C12H11Cl3CoN6 (P-1): theory against experiment

Volume: calculated: rVV10 11.67 Å³/atom; r2SCAN+D3(BJ) 11.66 Å³/atom; r2SCAN+rVV10 11.52 Å³/atom | experiment: 11.87 Å³/atom (100 K, diffraction)